Task: estimate the HSE06 hybrid DFT result for ilmenite KSbO₃.
Answer: calculated least direct gap 4.88 eV and calculated band gap with spin-orbit coupling 4.68 eV

Q: What does HSE06 hybrid DFT give for orthorhombic PdS₂?
A: The calculated least direct gap is 1.73 eV and the calculated band gap with spin-orbit coupling is 0.86 eV.
In the lab, PdS2 (Pbca) shows a band gap of 0.7 eV.

Q: What does HSE06 hybrid DFT give for beta′-MoO₃ in P2₁/c?
A: The calculated least direct gap is 2.83 eV and the calculated band gap with spin-orbit coupling is 2.82 eV.
Experimentally, MoO3 (orthorhombic alpha-MoO3, Pnma) has a smallest direct gap of 3.2 eV (nanostructure, diffuse reflectance spectroscopy) and a band gap of 3.2 eV.

Task: estimate the HSE06 hybrid DFT result for tetragonal SrHfN₂ in P4/nmm.
Answer: calculated least direct gap 2.60 eV